1. HfCrN2 (P-6m2): r²SCAN+rVV10 (remark: doubtful: it includes the strain energy of another functional's geometry) formation energy from the elements -0.94 eV atom⁻¹
2. B5P2As2Sb (Imm2): HSE06 calculated energy gap 1.13 eV
3. AsNiO3 (R-3c): MACE-MPA-0 (machine-learned potential) (remark: not the ground state; doubtful: it relaxed to a cell whose proportions differ from the given one's by over 8%) elastic constant C44 54.26 GPa, Poisson's ratio (Voigt–Reuss–Hill average) 0.312, longitudinal sound velocity v_l (polycrystalline) 6.253 km/s, S-wave velocity of the polycrystalline material 3.266 km/s, Debye temperature from elastic constants 483.6 K
4. willemite-II Si3N4 (I-43d): GLLB-SC (remark: doubtful) hole effective mass m_h* harmonically averaged over directions 1.263 m₀
5. ordered W0.5Mo0.5SSe (P3m1), +2% biaxial strain in the (0001) plane, other dimensions held: r²SCAN+rVV10 (remark: without LO-TO splitting) highest-frequency Γ mode without LO–TO splitting 434 cm-1
6. HfPtSe2Te2 (P2/m), at 4 GPa: r²SCAN+rVV10 electronic density of states near the Fermi level (within about 0.2 eV) 0.236 states/eV per atom
7. MgHfO3 (R3m): MACE-MPA-0 (machine-learned potential) cell volume per atom 14.1 Å³/atom
8. Co3Sn3Si (Cm), +2% biaxial strain in the (001) plane: LDA cell volume per atom 16.2 Å³/atom
9. Ni2Ag2CdGe (P-6m2): PET-OMat-S (machine-learned potential) minimum optical phonon frequency ω_min at the Γ point (imaginary modes negative) -66.63 cm-1
10. TaO2F (P4/mmm): PBE lattice constant a 3.887 Å, cell parameter along the c axis 4.109 Å, theoretical density 6.203 g cm⁻³, mean NN distance 1.971 Å, distance from fluorine to the closest atom in its first coordination shell 2.054 Å, maximum first-shell F–neighbour separation r_max 2.054 Å
11. InOF (Fddd), +2.25% shear strain between [100] and [010]: PET-OMat-S (machine-learned potential) (remark: without LO-TO splitting) highest-frequency Γ mode without LO–TO splitting 579 cm-1
12. Na2V4O9 (C2/m): r2SCAN magnetic moment 0.27 μB/atom
13. Sc2AlN3 (P-3m1): HSEsol calculated smallest valence-to-conduction band gap at the same k-point 3.022 eV
14. La3Tl (Pm-3m): r2SCAN cell volume per atom 32.6 Å³/atom [experiment: volume 32.39 Å³/atom (diffraction)]
15. ordered NiGe0.25Si0.75 (Pm), at 16 GPa: r2SCAN DOS at the Fermi level 0.233 states/eV per atom
16. trigonal Se: r²SCAN+D3(BJ) (remark: doubtful) lattice constant a 4.325 Å [experiment: a = 4.364, c = 4.959 Å (gray, hexagonal)]